Computed values

P2-sodium cobalt oxide (space group P63/mmc, No. 194) / AM05 / bulk modulus K: 151 GPa
Co3CuIn2 (space group P3m1) / SevenNet-0 (machine-learned potential) / bulk modulus K: 144 GPa
wolframite-type zinc tungsten oxide / DFT-PBEsol / bulk modulus K: 159 GPa; vs measured: bulk modulus = 145 GPa (wolframite, powder, high-pressure x-ray diffraction)
As2Ba2CuLi (space group P-6m2, No. 187) / DFT (r2SCAN) / bulk modulus K: 47 GPa
CdCoRhTa (space group I-4m2, No. 119) / SevenNet-0 (machine-learned potential) (remark: doubtful: it relaxed to a cell whose proportions differ from the given one's by over 8%) / bulk modulus K: 183 GPa
H4K2Mg (space group I4/mmm, No. 139) / SevenNet-0 (machine-learned potential) / bulk modulus K: 29 GPa
C2La6SbSn (space group Fm-3m, No. 225) / MACE-MPA-0 (machine-learned potential) / bulk modulus K: 58 GPa
Zr3NbFe2 (space group P4/mmm) / hybrid DFT (HSE06) / bulk modulus K: 147 GPa
Fe3MnPt (space group I4mm, No. 107) / PET-OMat-S (machine-learned potential) / bulk modulus K: 125 GPa
Ca2FeN2 (space group C2/m) / DFT-PBEsol (remark: not the ground state) / bulk modulus K: 87 GPa
Al2CaO6Sn (space group P-3m1, No. 164) / MACE-MPA-0+D3(BJ) (machine-learned potential) / bulk modulus K: 158 GPa
MgMn2B2 (space group I4/mmm) / DFT (r2SCAN) (remark: doubtful: it relaxed to a cell whose proportions differ from the given one's by over 8%) / bulk modulus K: 165 GPa
FeIn5Y (space group P4/mmm, No. 123) / DFT (r2SCAN) / bulk modulus K: 65 GPa
Pd6SiSb (space group P4/mmm) / MACE-MPA-0 (machine-learned potential) / bulk modulus K: 157 GPa
Cu3Mg4Pd (space group P4/mmm, No. 123) / DFT (r2SCAN) / bulk modulus K: 83 GPa
AuCd2In2Ir (space group P4/mmm, No. 123) / MACE-MPA-0 (machine-learned potential) / bulk modulus K: 64 GPa
Rh8Au (space group I4/mmm) / SevenNet-l3i5 (machine-learned potential) / bulk modulus K: 244 GPa
AsCCr4Zn2 (space group P-3m1, No. 164) / DFT-PBEsol / bulk modulus K: 174 GPa
Ga2LaLuNi4 (space group P-6m2, No. 187) / PET-OMat-S (machine-learned potential) / bulk modulus K: 90 GPa
Ba2La2O5 (space group P21/c) / SevenNet-l3i5 (machine-learned potential) / bulk modulus K: 72 GPa
Al6Co5 (space group Immm, No. 71) / DFT (r2SCAN) / bulk modulus K: 175 GPa
B2InO6Sc (space group R-3, No. 148) / PET-OMat-S (machine-learned potential) / bulk modulus K: 151 GPa
CoCrPPt4 (space group P4/mmm, No. 123) / PET-OMat-S (machine-learned potential) / bulk modulus K: 186 GPa
BeCd4Te5 (space group I-4, No. 82) / PET-MAD-S 1.6 (machine-learned potential) / bulk modulus K: 41 GPa
VCo4Al3 (space group P4/mmm) / MACE-MPA-0 (machine-learned potential) / bulk modulus K: 179 GPa
CFe2Ga (space group P63/mmc, No. 194) / SevenNet-0 (machine-learned potential) (remark: not the ground state) / bulk modulus K: 137 GPa
Mn6WFe (space group Amm2) / PET-OMat-S (machine-learned potential) / bulk modulus K: 151 GPa
BiCo3 (space group I4/mmm, No. 139) / DFT (r2SCAN) / bulk modulus K: 121 GPa
α-ditantalum carbide (space group P-3m1, No. 164) / SevenNet-l3i5 (machine-learned potential) / bulk modulus K: 257 GPa
NpN2 (space group Fm-3m) / PET-OMat-S (machine-learned potential) / bulk modulus K: 228 GPa
In4Te4Zr (space group P-1, No. 2) / PET-OMAD-S+D3(BJ) (machine-learned potential) / bulk modulus K: 36 GPa
SnPtS4 (space group P-4m2) / PET-OMat-S (machine-learned potential) / bulk modulus K: 44 GPa